formula	symmetry	system	theory	cell volume per atom [Å3/atom]	experimental value
2H-WSe2	No. 194	+3% biaxial strain in the (0001) plane	MACE-MPA-0+D3(BJ) (machine-learned potential)	21.6	unstrained WSe2 (P63/mmc): volume = 20.15 Å³/atom (diffraction)
Ag3As	Pmm2	-1% biaxial strain in the (001) plane	PET-MAD-S 1.6 (machine-learned potential)	17.6	-
WMoO6	No. 103	+1% biaxial strain in the (001) plane	PBE	14.0	-
TaW2Mo3C6	No. 156	-	PET-MAD-S 1.6 (machine-learned potential)	10.6	-
Fe3PtNi4	No. 123	+0.5% uniaxial strain along [001]	MACE-MPA-0 (machine-learned potential)	12.0	-
ZrO2	No. 29	at 7.5 GPa	MACE-MPA-0 (machine-learned potential)	11.4	ZrO2 (Pca21) at ambient pressure: volume = 11.28 Å³/atom (diffraction)
zinc-blende AlN	-	+1.6% biaxial strain in the (001) plane	MEAM (force field)	10.5	unstrained AlN (P63mc): volume = 10.43 Å³/atom (diffraction)
zinc-blende GaBi	-	-0.5% uniaxial strain along [110]	PET-OMAD-S (machine-learned potential)	31.6	-
FeSe	No. 67	at 1 GPa	rev-vdW-DF2	17.8	FeSe (P4/nmm) at ambient pressure: volume = 19.66 Å³/atom (295 K, diffraction)
Ni5AuZn6	Pmmm	+0.5% uniaxial strain along [100]	PET-OMat-S (machine-learned potential)	12.7	-
CsGeI2Br	No. 47	-	PBE	40.7	-
Ge2ZrTiO6	No. 123	-	PBE	13.0	-